Calculated properties

| Compound | Symmetry | System | Theory | Remark | Result | measured |
|---|---|---|---|---|---|---|
| Al3In2Sc2N7 | Cm, #8 | - | HSE06 | - | density ρ 5.646 g/cc; ⟨d_NN⟩ 2.071 Å; lattice parameter a 9.739 Å; unit cell dimension b 4.426 Å; lattice constant c 6.879 Å; lattice angle β of the conventional cell 98.54 degrees | - |
| PtY2Si3 | P6/mmm, #191 | hafnium incorporated on the yttrium sublattice (next to 12 Si), 1 in 8 | PBEsol | - | DOS near E_F (about ±0.4 eV) 0.326 states/eV per atom | - |
| Ca4SeTe3 | Cmmm | - | MACE-MPA-0 (machine-learned potential) | - | E_f -1.75 eV/atom | - |
| PdSe2 | Pa-3 | - | r2SCAN | - | lattice parameter a 6.237 Å; density ρ 7.239 g/cc; ⟨d_NN⟩ 2.465 Å; average nearest-neighbor distance around Pd (CN = 6) 2.617 Å | PdSe2 (distorted pyrite-type orthorhombic, Pbca): density = 6.77 g/cm³ |
| Pt6AgIn | P4/mmm | Ni substituting for Ag, 1 in 4 | HISS | - | DOS near E_F (about ±0.4 eV) 0.617 states/eV per atom | - |
| SnAgLu(10-10) slab | P63mc, #186 | 8.0 Å film | PBEsol | - | work function Φ 4.60 eV | - |
| AgCdY10 | I4/mmm, #139 | - | r2SCAN+SOC | - | mean atomic volume 30.7 Å³/atom | - |
| Pd2Au2Ag3 | C2/m | - | r2SCAN+SOC | doubtful: it includes the strain energy of another functional's geometry | E_f -0.12 eV/atom | - |
| YIrAl4Si2 | P4/mmm | Fe substituting for Al, 1 in 16 | HSE06 | - | DOS near E_F (about ±0.4 eV) 0.218 states/eV per atom; spin polarisation near the Fermi level 1.46 %; net spin magnetization integrated over the cell 2.729 μB; max. atomic spin moment m_s 2.936 μB | - |
| ZnTi2N(001) slab | Cmcm, #63 | 8.3 Å film | PBEsol | - | surface energy per unit area 1.89 J m-2 | - |
| Cu3SbTe2S2 | P1 | - | PET-OMat-S (machine-learned potential) | - | mean atomic volume 23.8 Å³/atom | - |
| Ti4SnBiN2 | P-6m2 | - | r2SCAN | - | lattice parameter a 3.235 Å; lattice constant c 13.23 Å | - |
| GaMnNi2 | I4/mmm, #139 | - | PBEsol+SOC | - | DOS near E_F (about ±0.2 eV) 0.476 states/eV per atom; max. atomic spin moment m_s 3.205 μB; maximum on-site orbital magnetic moment (absolute value) 0.030 μB | GaMnNi2 (tetragonal martensite): ordered moment = 2.83 μB (for Mn, extrapolated to 0 K by fit, polarised neutron scattering) |
| Ta3Nb4N7 | Amm2 | - | HSE12 | - | DOS near E_F (about ±0.4 eV) 0.027 states/eV per atom | - |
| CuLa3GeS7 | P63, #173 | phosphorus incorporated on the sulfur sublattice (site 2 of 3), 1 in 14 | evGW0@r2SCAN | - | calculated maximum bandgap in the neighbourhood of the Fermi energy 2.133 eV | undoped CuLa3GeS7 (P63): band gap = 2.57 eV |
| Cu2Ru3O8 | C2/m | (100) surface, 9.4 Å film | r2SCAN+rVV10 | - | DOS near E_F (about ±0.2 eV) 0.349 states/eV per atom; spin polarisation near the Fermi level -66.58 %; max. atomic spin moment m_s 1.176 μB | - |
| Ba3SiCl2(100) slab | Immm, #71 | 7.0 Å film | r2SCAN | - | ⟨d_NN⟩ 3.105 Å; geometric slab thickness excluding atomic radii 4.894 Å; minimum distance between any two atoms 2.477 Å | - |
| W2Mo3Al2 | R-3m, #166 | - | r2SCAN+D3(BJ) | - | DOS near E_F (about ±0.4 eV) 0.754 states/eV per atom; E_mix (ref. Al2W5 and Al2Mo5, both R-3m) -37.90 meV atom⁻¹ | - |
| CdHg2ZnS4 | P3m1 | (11-20) surface, 10.1 Å film | HSE06 | - | E_vac − E_VBM 6.30 eV | - |
| TiSi3TaC5 | P3m1, #156 | molybdenum incorporated on the tantalum sublattice, 1 in 4 | PET-OMAD-S (machine-learned potential) | - | substitution energy 1.03 eV | - |
| CoNiSi | Pnma | (110) surface, 4.4 Å film | PET-OMat-S (machine-learned potential) | - | surface energy per unit area 2.04 J m-2 | - |
| Pt4HfS2Se8 | Cm, #8 | 2D slab, 1 layer | r2SCAN+D3(BJ) | - | E_f -0.56 eV/atom | - |
| La2Pt4ZnGa3 | P-4m2 | neutral Pt-on-La antisite, 30-atom cell, from the pure elements | r2SCAN+SOC | doubtful: it includes the strain energy of another functional's geometry | formation enthalpy 3.58 eV | - |
| Mn2Ni4Zn3 | C2/m | (110) surface, 9.9 Å film | HSEsol | - | magnetic moment per atom 1.13 Bohr magnetons per atom | - |
| barium nickel trioxide | P63mc, #186 | palladium incorporated on the nickel sublattice, 1 in 6 | vdW-DF3-opt2 | doubtful | calculated maximum bandgap in the neighbourhood of the Fermi energy 1.132 eV; calculated energy of the lowest unoccupied state relative to the highest occupied state 1.132 eV | - |
| SnMgSr | Pnma, #62 | - | PET-OMAD-S (machine-learned potential) | - | mean atomic volume 28.7 Å³/atom | volume = 29.35 Å³/atom (diffraction) |
| InGa4As4Sb | Cm | (010) surface, 4.1 Å film | PBEsol | - | EA 3.77 eV | - |
| PdTlF3 | Pm-3m, #221 | neutral thallium vacancy, 40-atom cell | r2SCAN | - | DOS near E_F (about ±0.4 eV) 0.267 states/eV per atom | - |
| GeSi2 | P2/m, #10 | neutral silicon vacancy (next to 2 Ge and 2 Si), 48-atom cell | r2SCAN | doubtful: the moment doesn't fit the electron count, so bands are partly filled on this k-mesh | net spin magnetization integrated over the cell 0.667 μB; max. atomic spin moment m_s 0.231 μB | - |
| WTaO4 | Pmn21, #31 | - | PBEsol | - | DOS near E_F (about ±0.4 eV) 0.374 states/eV per atom; shear modulus (VRH average) 128.3 GPa; E_VRH 335.3 GPa; Poisson's ratio (Voigt–Reuss–Hill average) 0.307; longitudinal wave velocity of the polycrystalline aggregate 6.625 km s⁻¹; polycrystalline transverse sound velocity 3.495 km s⁻¹ | - |
| RuPtNi2Al2 | P4mm | (110) surface, 5.9 Å film | r2SCAN+rVV10 | - | DOS near E_F (about ±0.2 eV) 0.916 states/eV per atom | - |
| Ba3OS2 | P-3m1 | - | HLE16 | - | calculated maximum bandgap in the neighbourhood of the Fermi energy 3.492 eV; calculated energy of the lowest unoccupied state relative to the highest occupied state 3.492 eV | - |